First-principles data

HfZrO4 [Cmmm], at 12 GPa; HSE06@PBE; calculated band gap E$_g$: 5.83 eV
rhombohedral HfZr$_2$WF$_{12}$ [R-3m], +1.5% uniaxial deformation along [1-100]; optB88-vdW; DOS near E$_F$ (about ±0.4 eV): 0.513 states/eV per atom
SnSSe [Cm], +1.6% biaxial strain in the (001) plane; PET-OMat-S+D3(BJ) (machine-learned potential); strain energy E$_s$: 3.925 meV atom⁻¹; average of the two in-plane principal stresses (tension taken as positive): 1.525 GPa
monoclinic Hg$_3$Zn$_5$Se$_8$ [Pm], biaxial ε$_∥$ = -1%, (001) plane; DFT (LDA); cell volume per atom: 23.8 Å³ per atom
CrB-type SrSi, biaxial ε$_∥$ = +1.2%, (100) plane; LDA (VWN); DOS near E$_F$ (about ±0.2 eV): 0.394 states/eV per atom
trigonal Ge$_3$SSe$_2$ [P-3m1]; DFT (PBE); c$_{44}$: 62.06 GPa; Voigt-Reuss-Hill Poisson ratio ν$_{VRH}$: 0.194; aggregate compressional wave velocity V$_P$: 4.859 km s⁻¹; v$_t$ (polycrystal): 2.996 km s⁻¹; elastic Debye temperature θ$_D$: 351.6 K
rhombohedral NiHgAl$_4$ [R-3m], biaxial ε$_∥$ = -1%, (0001) plane; MACE-MPA-0 (machine-learned potential); strain energy E$_s$: 1.663 meV atom⁻¹; average of the two in-plane principal stresses (tension taken as positive): -1.511 GPa
rhombohedral Ti$_3$V$_2$CN$_4$ [R-3m], +1.2% uniaxial deformation along [11-20]; GFN1-xTB (tight binding); strain energy E$_s$: 1.254 meV atom⁻¹; uniaxial normal stress (compression negative): 3.447 GPa
AuTe₂I [Pmma, #51]; DFT (r2SCAN); a-axis lattice constant: 12.98 angstrom; cell length b: 4.094 angstrom; c: 4.806 angstrom; crystal density: 7.532 g/cm^3; average nearest-neighbour interatomic distance: 2.891 angstrom; shortest Au–neighbor distance in the first coordination shell: 2.713 angstrom [experiment: a = 12.579, b = 4.056, c = 4.741 Å (diffraction, on the paper's own axes)]
baddeleyite-type TiO2 [P21/c], -1.5% biaxial strain in the (010) plane, other dimensions held; DFT (PBEsol); strain energy E$_s$: 6.537 meV atom⁻¹; average of the two in-plane principal stresses (tension taken as positive): -6.532 GPa
cubic BaCaZrTiO$_6$ [F-43m]; DFT (PBEsol); calculated band gap E$_g$: 2.37 eV
8H-SiC [P63mc], -0.75% uniaxial strain along [11-20]; GFN1-xTB (tight binding) (remark: doubtful); effective mass of electrons: 0.54 mₑ [experiment: unstrained SiC (α, wurtzite, P63mc): electron mass = 0.6 m_e]
Mg2HgSeTe2 [P3m1]; DFT (PBEsol); bulk modulus B$_0$: 40 GPa
trigonal PtSeS [P3m1], biaxial ε$_∥$ = -1.5%, (0001) plane; r²SCAN+D3(BJ); calculated band gap E$_g$: 0.55 eV
RuNiSi2 [P21], +1.6% biaxial strain in the (100) plane, other dimensions held; DFT (LDA); strain energy E$_s$: 9.628 meV atom⁻¹; average of the two in-plane principal stresses (tension taken as positive): 8.057 GPa
CuPt-type InGaAs$_2$; DFT (PBEsol); bulk modulus B$_0$: 61 GPa
tetragonal K$_2$Ge$_2$Cl$_3$Br$_3$ [P-4m2]; DFT (LDA); cell volume per atom: 28.4 Å³ per atom
rhombohedral Cd$_4$HgSe$_5$ [R3m]; DFT (PBEsol); crystal density: 6.110 g/cm^3; average nearest-neighbour interatomic distance: 2.640 angstrom; a-axis lattice constant: 4.317 angstrom; c: 52.79 angstrom; avg. NN distance at the Se site (4 neighbors): 2.642 angstrom
PbGe2Te3 [P-3m1], +1% biaxial strain in the (0001) plane; PET-MAD-S 1.6 (machine-learned potential); cell volume per atom: 29.7 Å³ per atom
AsAl3B2N6 [P3m1], at 3 GPa; rev-vdW-DF2; cell volume per atom: 9.3 Å³ per atom
B1 LiCl, (111) biaxial strain, ε$_∥$ = +3%, ε$_⊥$ = 0; hybrid DFT (HSE06); calculated lowest direct bandgap: 7.359 eV [experiment: unstrained LiCl (rock salt, Fm-3m): band gap = 9.4 eV (mostly low-temperature values)]
sulvanite-type Cu$_3$TaS$_4$ [P-43m]; r²SCAN+D3(BJ)-ATM; cell volume per atom: 20.3 Å³ per atom
orthorhombic NiSi [Pmmn], -1.5% uniaxial deformation along [100]; DFT (PBEsol); DOS near E$_F$ (about ±0.2 eV): 0.271 states/eV per atom; average Fermi velocity: 5.867 10⁵ m/s; strain energy E$_s$: 0.792 meV atom⁻¹; uniaxial normal stress (compression negative): -1.318 GPa
trigonal ZnGeN$_2$ [P3m1], at the lattice parameters of ZnSiN$_2$; DFT (PBE); average nearest-neighbour interatomic distance: 1.841 angstrom; average Ge-site bond length (first coordination sphere): 1.757 angstrom
trigonal CV$_2$ [P-3m1], biaxial ε$_∥$ = +0.75%, (0001) plane; DFT (r2SCAN) (remark: without LO-TO splitting); highest optical phonon frequency at Γ: 673 cm-1
hexagonal HfNb$_5$N$_6$ [P-6m2]; DFT (PBEsol); calculated band gap E$_g$: 0.00 eV
orthorhombic Al$_3$PAs$_2$ [Imm2], -1.5% uniaxial deformation along [010], cell otherwise fixed; DFT (r2SCAN); calculated band gap E$_g$: 1.72 eV
trigonal CuCdGaO$_3$ [P3m1], at 4 GPa; DFT (PBEsol); cell volume per atom: 10.7 Å³ per atom
tetragonal SrFeNO$_2$ [P4/mmm], at 2.5 GPa; DFT (PBEsol); DOS near E$_F$ (about ±0.2 eV): 0.434 states/eV per atom; spin polarisation near the Fermi level: -13.43 %; largest atomic spin magnetic moment: 1.882 Bohr magnetons
Pt3PdSi4 [Pm], +1.5% uniaxial strain along [100]; PET-OMAD-S (machine-learned potential); strain energy E$_s$: 1.427 meV atom⁻¹; uniaxial normal stress (compression negative): 2.041 GPa
NbVW2 [P2/m], +2.4% uniaxial strain along [010]; DFT (PBEsol); DOS near E$_F$ (about ±0.2 eV): 0.804 states/eV per atom; average Fermi velocity: 4.735 10⁵ m/s
VSe$_2$, two-dimensional (2D) nanosheet, at the lattice parameters of VS$_2$; DFT (LDA); work function φ: 5.12 eV